Within HSE06 hybrid DFT, CuGaSi₂O₆ in R3, rhombohedral (pressure: 20 GPa) is found to have a calculated minimum vertical band gap of 3.536 eV.

Within DD-PBE0, Al6Se5S in P3m1 (+1.5% biaxial strain in the (0001) plane) is found to have a calculated minimum vertical band gap of 2.835 eV.

Within HSE06@PBE, In₃Ga₃P₅As in P3m1, trigonal (uniaxial strain ∥ [11̄00]: -1%) is found to have a calculated minimum vertical band gap of 1.313 eV.

Within vdW-DF2, C₃H₂₀N₄S₁₀ in Fmm2, orthorhombic (pressure: 0.5 GPa) is found to have a calculated minimum vertical band gap of 1.477 eV.

PbZnS2 in I-42d was studied in r2SCAN0, where its calculated minimum vertical band gap equals 3.129 eV.

Rb₂TlBr₃ in Immm, orthorhombic (using the K₂TlBr₃ cell parameters) was studied in HSE06 hybrid DFT, where its calculated minimum vertical band gap equals 4.502 eV.

C₂H₃AuClN in P2₁/m, monoclinic (pressure: 1 GPa) was studied in GW (G0W0@r2SCAN), where its calculated minimum vertical band gap equals 5.588 eV.

Within HSE06 hybrid DFT, Hg3ZnSTe3 in R3m (+3.6% shear strain between [11-20] and [0001]) is found to have a calculated minimum vertical band gap of 0.517 eV, a total energy per atom referenced to zero strain of 1.600 meV per atom and a shear component of the stress tensor of 0.460 GPa.

ordered Mg₀.₂₅Cd₀.₅Hg₀.₂₅S₀.₂₅Te₀.₇₅ in Pm, monoclinic (using the MgZn₂HgSTe₃ cell parameters) was studied in r2SCAN meta-GGA, where its calculated minimum vertical band gap equals 0.541 eV.

ordered GeSe₀.₂₅Te₀.₇₅ in Cm, monoclinic was studied in HSE12, where its calculated minimum vertical band gap equals 1.123 eV.

Within HSE06+D3, SbTeBr in P3m1, trigonal is found to have a calculated minimum vertical band gap of 1.342 eV and a median of the optical transition energies of 3.987 eV.

Within DD-r2SCANH, In₂PbCl₂Br₂ in C2/m, monoclinic (+2.4% biaxial strain in (001), no Poisson relaxation) is found to have a calculated minimum vertical band gap of 3.245 eV.

Within HSE06 hybrid DFT, ordered Ge₀.₅Si₀.₅O₂ in I4₁md, tetragonal is found to have a calculated minimum vertical band gap of 5.290 eV.

Within HSEsol, a sheet of Pb2SSe (-0.8% biaxial strain in its plane) is found to have a calculated minimum vertical band gap of 1.779 eV.

CaGeTe₂ in P4/mmm, tetragonal was studied in HSE06 hybrid DFT, where its calculated minimum vertical band gap equals 1.085 eV.

β-FeSi₂ (+1.5% biaxial strain parallel to (100)) was studied in HSE06 hybrid DFT, where its calculated minimum vertical band gap equals 1.727 eV, its harmonic mean of the directional hole effective masses equals 0.266 m₀, its total energy per atom referenced to zero strain equals 8.180 meV per atom and its average in-plane stress (tensile positive) equals 7.079 GPa. As measured, unstrained FeSi2 (Cmce) has a hole mass of 0.9 m_e (multi-band fit to Udono's measured conductivity). As measured, unstrained FeSi2 (β, Cmce) has a smallest direct gap of 0.84 eV (298 K, optical measurements).

CdPtF₆ in P3̄1c, trigonal was studied in HISS, where its calculated minimum vertical band gap equals 5.603 eV.

ordered PbHgS₀.₅Se₁.₅ in R3m, rhombohedral was studied in WC (remark: doubtful: the gap is so narrow that the bands may be crossed or inverted), where its calculated minimum vertical band gap equals 0.249 eV.

Within HSE06 hybrid DFT, Sr₂TaNO₃ in Immm, orthorhombic (pressure: 4 GPa) is found to have a calculated minimum vertical band gap of 1.748 eV and a harmonic mean of the directional hole effective masses of 0.368 m₀.

Within B3PW91, In3Al2P2Sb3 in R3m is found to have a calculated minimum vertical band gap of 0.646 eV.

LiCd₂GaSe₄ in I4̄2m, tetragonal was studied in PBE0, where its calculated minimum vertical band gap equals 2.930 eV.

CsAs₄N₃O₆ in P6/mmm, hexagonal was studied in DD-r2SCANH, where its calculated minimum vertical band gap equals 5.698 eV and its median of the optical transition energies equals 10.41 eV.

Within DFT-LDA, AsCl₅ in C2/m, monoclinic (pressure: 1 GPa) is found to have a calculated minimum vertical band gap of 0.919 eV.

Nb2O5 in P-1 (at 4 GPa) was studied in DD-RSH-CAM, where its calculated minimum vertical band gap equals 5.204 eV. Measurements on Nb2O5 (orthorhombic, Pbam) at ambient pressure find a band gap of 3.5 eV.